DFT results

[GGA-PBEsol] Ba-Sr-Au compound Ba2SrAu (space group Amm2): density of states within about 0.2 eV of the Fermi level = 0.993 states/eV per atom, mean Fermi velocity = 2.481 10⁵ m/s, shear modulus (Hill average) = 8.89 GPa, Young's modulus (Hill average) = 22.63 GPa, Drude plasma energy (mean over directions) = 2.301 eV, resistivity times mean free path, ρλ (mean over directions) = 32.37 10⁻¹⁶ Ω m²
[r²SCAN] Ba-Zn-Al compound Ba2ZnAl7 (space group P-4m2) (remark: doubtful): density of states within about 0.2 eV of the Fermi level = 0.299 states/eV per atom
[HSEsol] Ba2PbSiSe6 (space group C2): calculated band gap = 1.11 eV
[PET-OMAD-S (machine-learned potential)] barium gold arsenide (Ba2AuAs) (space group R-3m): energy of formation = -0.83 eV per atom
[r²SCAN] Ba3SrO4 (space group Pm-3m): volume = 20.4 Å³ per atom
[GGA-PBEsol] Ag2CdSiSe4 (space group Pmn2_1): volume = 24.9 Å³ per atom
[PET-OMat-S (machine-learned potential)] LaCuPdIn (space group R3m): energy of formation = -0.52 eV per atom
[HSE] In2Ga3AlSb6 (space group Pmm2): calculated band gap = 0.60 eV
[rVV10] GeSn3S7Se (space group P3m1), keeping the HfSn3S7Se lattice (remark: without LO-TO splitting): top optical phonon = 328 cm⁻¹
[PBEsol+SOC] copper zirconium germanide (CuZrGe) (space group I4/mmm), keeping the CuTiGe lattice: density of states within about 0.2 eV of the Fermi level = 0.282 states/eV per atom
[AM05] cesium lithium antimonide (CsLi2Sb) (space group R-3m): volume = 32.3 Å³ per atom
[TPSS] Fe-Ni-Al compound FeNiAl2 (space group P4/mmm) (remark: doubtful: it includes the strain energy of another functional's geometry): energy of formation = -0.53 eV per atom [measured: AlFe0.5Ni0.5 (alloy, Pm-3m): formation enthalpy = -89 kJ/mol (high-temperature direct synthesis calorimetry)]
[r2SCAN+D3(BJ)] lutetium zirconium titanium phosphide (LuZrTi2P2) (space group I4mm), under biaxial strain of +0.75% in the (001) plane: density of states within about 0.2 eV of the Fermi level = 0.688 states/eV per atom, energy relative to the unstrained cell = 1.727 meV/atom, mean in-plane stress, positive in tension = 2.171 GPa
[r²SCAN] NaLiLaScTe4 (space group P2/m) (remark: doubtful): static permittivity = 18.6
[PET-OMat-S (machine-learned potential)] NbPt (space group P4/mmm), on the lattice of NbRh (remark: without LO-TO splitting): top optical phonon = 211 cm⁻¹
[LDA (VWN)] Nb-Ir-Co compound NbIrCo (space group P6_3/mmc), +3.6% [11-20] uniaxial strain, lateral dimensions fixed: density of states within about 0.2 eV of the Fermi level = 0.834 states/eV per atom
[r²SCAN] rubidium sodium zinc selenide (RbNaZnSe2) (space group I-4m2): volume = 27.0 Å³ per atom
[GW (G0W0@HSE06)] Ca4LaB3O10 (space group Cm), under 7.5 GPa: calculated band gap = 7.28 eV
[PBEsol+DMFT] Mn-Pt-Cu compound MnPtCu2 (space group I4/mmm), uniaxial strain ∥ [110]: +3%: largest lasting moment of a d shell in the paramagnet = 3.868 μB, largest instantaneous moment of a d shell = 3.970 μB
[GGA-PBEsol] LuNiF6 (space group R-3): transverse speed of sound in a polycrystal = 1.703 km/s, elastic Debye temperature = 230.4 K
[MACE-MPA-0 (machine-learned potential)] beta-Sn (space group I41/amd), +0.8% biaxial strain in the (100) plane: volume = 28.6 Å³ per atom [measured: unstrained Sn (I41/amd): volume = 27.06 Å³/atom (298 K, diffraction)]
[PET-OMAD-S (machine-learned potential)] B2NP (space group P3m1), under biaxial strain of +2% in the (10-10) plane (remark: without LO-TO splitting): top optical phonon = 907 cm⁻¹
[r²SCAN] Ag-Cu-Au-Bi compound Ag4CuAu3Bi4 (space group I-42m): volume = 22.0 Å³ per atom
[GFN1-xTB (tight binding)] cobalt silicide (CoSi) (space group Pnma), uniaxial strain ∥ [010]: +0.5% (remark: doubtful: it relaxed to a cell whose proportions differ from the given one's by over 8%): lowest optical phonon at the zone centre (negative if imaginary) = 117.9 cm⁻¹